Formula	Space group	Case	Method	Remark	Result	observed
KBiHf2O6	Amm2	-	GGA-PBEsol	-	lattice constant a 8.223 Å; lattice constant b 5.749 Å; lattice constant c 5.889 Å; density 8.363 g/cm³; mean distance to the nearest neighbour 2.128 Å; shortest distance from Hf to its first shell of neighbours 2.013 Å	-
HfZr2SiO8	C222	-	GGA-PBEsol	-	electron effective mass 0.84 m_e	-
lanthanum tantalate	P-4m2	-	r²SCAN	-	hole mass (harmonic mean over directions) 7.554 m_e	-
CoNiCu	P3m1	-	EAM (force field)	-	bulk modulus 154 GPa	-
α-tin	-	at 1 GPa	PET-MAD-S 1.6 (machine-learned potential)	-	volume 35 Å³/atom	Sn (Fd-3m) at ambient pressure: volume 34.19 Å³/atom (diffraction)
YCoGa5	P4/mmm	at 3 GPa	r²SCAN	-	volume 16 Å³/atom	-
Sr3Hf2TaO9	P4/mmm	-	SCAN	doubtful: it includes the strain energy of another functional's geometry	formation energy -3.5 eV/atom	-
zinc-blende ZnTe	-	biaxially strained by -2% in the (110) plane	r²SCAN+D3(BJ)	-	volume 27 Å³/atom	unstrained ZnTe (F-43m): volume 28.22 Å³/atom (diffraction)
La5ScO9	P3m1	-	SevenNet-l3i5 (machine-learned potential)	-	volume 16 Å³/atom	-
NbS2I2	-	nanosheet	DFT-LDA	-	electron affinity 4.3 eV	-
L12 TiZn3	Pm-3m	+2% [110] uniaxial strain	SevenNet-l3i5 (machine-learned potential)	-	energy relative to the unstrained cell 1.797 meV/atom; uniaxial stress, positive in tension 1.867 GPa	-
SrAl2ZrO6	I-42m	-	MS2	doubtful: it includes the strain energy of another functional's geometry	formation energy -3.1 eV/atom	-
tetrataenite (FeNi)	-	uniaxial [110] strain of -3%, laterally clamped	GGA-PBE	-	magnetic moment 1.5 μB/atom	unstrained Fe0.5Ni0.5 (alloy, Fm-3m): saturation moment per atom 1.65 μB (magnetisation)
Gd2EuO3	Imm2	+4.5% uniaxial strain along [100], other dimensions held	GGA-PBE	-	computed band gap 0.0 eV	-
Na2CoS2O6	C2/m	-	PBE+U	-	magnetic moment 0.0 μB/atom	-
SrHfC3N6	R3	-	GGA-PBEsol	doubtful	electron effective mass 1.74 m_e	-